Simulation summary

TaNbW2Se8 in #187 / LDA / volume: 20.2 A^3/atom
infinite-layer CaCoO2 in #123, +2% uniaxial strain along [100] / PBEsol / DOS near EF (about ±0.2 eV): 0.730 states/eV per atom / ⟨vF⟩: 2.842 10⁵ m/s / spin polarization around the Fermi energy: -75.25 % / maximum local spin moment: 1.792 μB / strain energy: 2.668 meV/atom / axial stress under uniaxial loading (tensile positive): 3.697 GPa
bismuth bromide in #182, -1.5% biaxial strain in the (0001) plane / rev-vdW-DF2 (remark: doubtful) / conduction-band effective mass: 0.57 m_0
In3Li5O4 in C2/m / MACE-MPA-0 (machine-learned potential) (remark: doubtful: it relaxed to a cell whose proportions differ from the given one's by over 8%) / GH: 19.78 GPa / isotropic Young's modulus in the Voigt–Reuss–Hill (VRH) scheme: 52.70 GPa / Poisson's ratio from the Hill-averaged bulk and shear moduli: 0.332 / longitudinal wave velocity of the polycrystalline aggregate: 4.166 km s⁻¹ / aggregate shear-wave velocity VS: 2.087 km s⁻¹ / Debye temperature from elastic wave velocities: 292.7 K
CdSnSi2O6 in #15 / PBEsol / volume: 12.8 A^3/atom
ordered Hf0.5Zr0.5S2, free-standing 2D crystal / PBE0@PBE / ionization energy: 7.34 eV
NiFe in #166, +1.6% biaxial strain in the (0001) plane / MACE-MPA-0 (machine-learned potential) / volume: 11.7 A^3/atom [experimental value: unstrained NiFe (P4/mmm): volume 11.49 Å³/atom (diffraction)]
mercury telluride in #216, at 2 GPa / HSE06 / theoretical energy gap: 0.00 eV [experimental value: HgTe (zincblende, F-43m) at ambient pressure: band gap 0.0 eV (298 K, zero-gap, direct)]
Li2BaGa2 in #139 / PET-OMAD-S (machine-learned potential) / softest optical mode frequency at q = 0 (negative if unstable): 69.90 cm^-1
YScInN3 in #44 / PET-OMat-S (machine-learned potential) / volume: 13.1 A^3/atom
HfSnS4 in #164, +1.6% uniaxial strain along [11-20], other dimensions held / r2SCAN / conduction-band effective mass: 0.48 m_0
Pb2HfTiO6 in #25 / r2SCAN / theoretical energy gap: 2.68 eV
BaPbSn2O6 in #38, +0.8% biaxial strain in the (001) plane / PET-OMat-S (machine-learned potential) / strain energy: 1.515 meV/atom / direction-averaged in-plane stress σip (positive for tension): 2.056 GPa
ordered W0.6Mo0.4N in #187, +0.8% uniaxial strain along [11-20] / PET-MAD-S 1.6 (machine-learned potential) / strain energy: 0.677 meV/atom / axial stress under uniaxial loading (tensile positive): 2.855 GPa
cubic dititanium carbide, +1.6% biaxial strain in the (110) plane / PW91 / DOS near EF (about ±0.4 eV): 0.543 states/eV per atom
lithium fluoride in #225, -0.5% biaxial strain in the (001) plane / PBE / calculated density: 2.591 g cm⁻³ / nearest-neighbor distance averaged over all atoms: 2.020 Å / shortest center-to-vertex distance in the F coordination polyhedron: 2.020 Å / maximum first-shell F–neighbour separation r_max: 2.038 Å / ε⊥ (normal to the (001) plane): 0.424 % [experimental value: unstrained LiF (NaCl type, Fm-3m): density 2.64 g/cm³]
VTiO4 in Cmmm, on the lattice of GeTiO4 / revPBE / DOS near EF (about ±0.2 eV): 0.526 states/eV per atom / spin polarization around the Fermi energy: 99.98 % / maximum local spin moment: 0.946 μB
W3Ta5 in P2/m / r2SCAN / average Ta-site bond length (8 nearest neighbors): 2.833 Å
Sr2PbSnO6 in C2/m / PBE / heat of formation: -1.96 eV atom⁻¹
Ba4Zn2AsPBi2 in #8, +3% biaxial strain in the (001) plane / PBE+D3(BJ) (remark: doubtful: the gap is so narrow that the bands may be inverted) / hole conductivity effective mass (directional harmonic mean): 0.187 m_0
Pd4Ni3 in R-3m, +3% biaxial strain in the (0001) plane, other dimensions held / PBEsol / DOS near EF (about ±0.2 eV): 1.661 states/eV per atom / spin polarization around the Fermi energy: -71.75 % / maximum local spin moment: 0.945 μB / strain energy: 31.74 meV/atom / direction-averaged in-plane stress σip (positive for tension): 11.88 GPa
Hg3S2Te in C2, P1 order with 13% unlike pairs / r2SCAN+D3(BJ) / conduction-band effective mass: 0.54 m_0
AgSn2 in #225 / PBEsol / volume: 24.8 A^3/atom
Ti2SiGe in Pmmm / PBEsol (remark: without LO-TO splitting) / maximum zone-center phonon frequency (no LO-TO splitting): 367 cm^-1